According to PET-MAD-S 1.6 (machine-learned potential), O₆Si₂Ti (space group C2) (biaxially strained by +0.75% in the (001) plane) has a lowest optical phonon at the zone centre (negative if imaginary) of 74.86 cm⁻¹.

According to r²SCAN, the Pt-Co-Al compound Pt₅Co₃Al₈ (space group Pmmm) has a density of states within about 0.4 eV of the Fermi level of 0.281 states/eV per atom, a spin polarisation near the Fermi level of 13.63 % and a largest spin moment on one atom of 1.292 μB.

According to LDA, the Ag-In compound Ag₃In (space group P3̄m1) (biaxially strained by +1.2% in the (0001) plane) has a density of states within about 0.2 eV of the Fermi level of 0.280 states/eV per atom, a mean Fermi velocity of 11.36 10⁵ m/s, an energy relative to the unstrained cell of 3.159 meV/atom and a mean in-plane stress, positive in tension of 2.077 GPa.

According to GW (G₀W₀@PBE), lead aluminum tantalum oxide (Pb₂AlTaO₆) (space group P4/mmm) has a computed smallest direct gap of 2.850 eV.

According to GLLB-SC, ZrSiC2 (space group R3m) has a computed smallest direct gap of 2.045 eV.

According to PW91, KMgAs (space group P4/nmm) (-3% biaxial strain in the (100) plane) has an energy relative to the unstrained cell of 10.38 meV/atom and a mean in-plane stress, positive in tension of -2.211 GPa.

According to LDA, cobalt ditelluride (CoTe₂) (space group P6₃/mmc) (remark: doubtful: it includes the strain energy of another functional's geometry) has an energy of formation of -0.11 eV/atom. In the lab, CoTe2 (Pnnm) shows a formation enthalpy of -19.5 kcal/mol (measured at 603-723 K, corrected to 298 K with estimated heat capacity change, emf cell).

According to LDA, NaYF4 (space group R-3m) has a shear modulus (Hill average) of 37.89 GPa, a Young's modulus (Hill average) of 95.38 GPa, an elastic constant C11 of 154.2 GPa, an elastic constant C12 of 53.98 GPa and an elastic constant C13 of 35.02 GPa.

At the GGA-PBEsol level, magnesium zinc selenide (MgZn₂Se₃) (space group P3m1) (constrained to the MgZn₂S₃ lattice) shows a mean distance to the nearest neighbour of 2.352 Å and a mean distance from the Se site to its 4 nearest neighbours of 2.363 Å.

At the GGA-PBE level, scandium indium oxide (ScInO₃) (space group R3c) shows a volume of 12.5 Å³/atom.

According to PET-OMAD-S (machine-learned potential), cubic perovskite rubidium germanium iodide has an energy of formation of -0.92 eV/atom.

At the GGA-PBE level, iron monosilicide (FeSi) (space group C2/m) shows a shortest distance from Fe to another atom of 2.330 Å.

According to SCAN, bcc gold has a mean Fermi velocity of 14.64 10⁵ m/s, an elastic constant C11 of 165.1 GPa, an elastic constant C12 of 170.2 GPa and an elastic constant C44 of 58.68 GPa.

At the AM05 level, an atomically thin sheet of ordered Cd₀.₇₅Zn₀.₂₅I₂ shows an ionization energy of 6.01 eV.

At the PBEsol+SOC level, CTeZn₃ (space group Pmmm) (at 4 gigapascals) shows a density of states within about 0.2 eV of the Fermi level of 0.207 states/eV per atom.

At the rSCAN level, LaBiGa2O6 (space group P4/mmm) (at 10 GPa) shows a computed band gap of 3.17 eV.

According to GGA-PBEsol, CsVBr3 (space group P63/mmc) has a density of 4.560 g/cm³, a mean distance to the nearest neighbour of 2.831 Å, a lattice constant a of 7.463 Å, a lattice constant c of 6.396 Å and a mean distance from the V site to its 8 nearest neighbours of 2.754 Å. Measurements on it find a = 7.57, c = 6.32 Å (diffraction).

At the MACE-MPA-0 (machine-learned potential) level, zirconium molybdenum oxide (ZrMoO₅) (space group Pm) (biaxially strained by +1% in the (010) plane) shows an energy relative to the unstrained cell of 2.397 meV/atom and a mean in-plane stress, positive in tension of 2.522 GPa.

According to GGA-PBEsol, CMnO₂Sr (space group Pmmm) (ε_[100] = +2%, uniaxial) has a lattice constant a of 3.765 Å, a lattice constant b of 3.862 Å, a lattice constant c of 3.935 Å, a density of 5.414 g/cm³, a mean distance to the nearest neighbour of 2.072 Å and a shortest distance from O to its first shell of neighbours of 1.931 Å.

According to GGA-PBE, ordered InP₀.₅Sb₀.₅ (space group P3m1) has a lowest optical phonon at the zone centre (negative if imaginary) of 37.79 cm⁻¹.

According to r²SCAN, platinum(IV) oxide (PtO₂) (space group Fm3̄m) has a mean distance to the nearest neighbour of 2.170 Å, a lattice constant a of 5.012 Å and a shortest distance from Pt to another atom of 2.170 Å.

According to optB88-vdW, Bi₂Ge₃Se₃Te₃ (space group C2/m) has a computed band gap of 0.00 eV.

According to PET-OMAD-S (machine-learned potential), calcium chloride (CaCl₂) (space group Fm3̄m) has a volume of 24.2 Å³/atom. Experimentally, CaCl2 (Pnnm) has a volume of 28.09 Å³/atom (diffraction).

According to PET-OMAD-S (machine-learned potential), antifluorite sodium selenide has a volume of 26.0 Å³/atom. Measurements on it find a volume of 26.31 Å³/atom (diffraction).

At the WC level, the Mn-Fe-Pd-Ni compound MnFePd₃Ni₃ (space group Pmmm) (at 4.5 gigapascals) shows a net moment of 1.20 μB/atom.

At the PET-OMat-S (machine-learned potential) level, cobalt platinum silicide (Co₃Pt₂Si₁₀) (space group I4/mmm) (biaxially strained by -1.5% in the (100) plane) shows an energy relative to the unstrained cell of 5.087 meV/atom and a mean in-plane stress, positive in tension of -3.921 GPa.

At the PET-MAD-S 1.6 (machine-learned potential) level, magnesium cadmium sulfide (MgCd₂S₃) (space group P6₃mc) (biaxially strained by -2% in the (101̄0) plane) shows an energy relative to the unstrained cell of 4.511 meV/atom and a mean in-plane stress, positive in tension of -1.488 GPa.

According to GGA-PBEsol, BaCdMgTeO6 (space group F-43m) has a lowest optical phonon at the zone centre (negative if imaginary) of -269.3 cm⁻¹.

According to HSE, InO₇ScSi₂ (space group C2) (at 6 gigapascals) has a computed smallest direct gap of 5.678 eV.

At the GGA-PBEsol level, the Fe-Pt-Ni compound Fe₂Pt₃Ni₃ (space group P4mm) (biaxially strained by -0.75% in the (001) plane) shows a lattice constant a of 3.717 Å, a lattice constant c of 7.238 Å, a density of 14.49 g/cm³, a mean distance to the nearest neighbour of 2.520 Å, a shortest distance from Pt to its first shell of neighbours of 2.551 Å and a longest distance from Pt to its first shell of neighbours of 2.753 Å.

At the r2SCAN+rVV10 level, CsH₄LiO₅S (space group Cm) (biaxially strained by +1.5% in the (001) plane) shows a computed band gap of 4.68 eV.

According to r²SCAN, the Ru-Pt compound Ru₄Pt (space group P3̄m1) (biaxially strained by -3% in the (0001) plane) has a lattice constant a of 2.635 Å, a lattice constant c of 22.27 Å, a density of 14.87 g/cm³, a mean distance to the nearest neighbour of 2.619 Å, a shortest distance from Pt to its first shell of neighbours of 2.635 Å and a longest distance from Pt to its first shell of neighbours of 2.957 Å.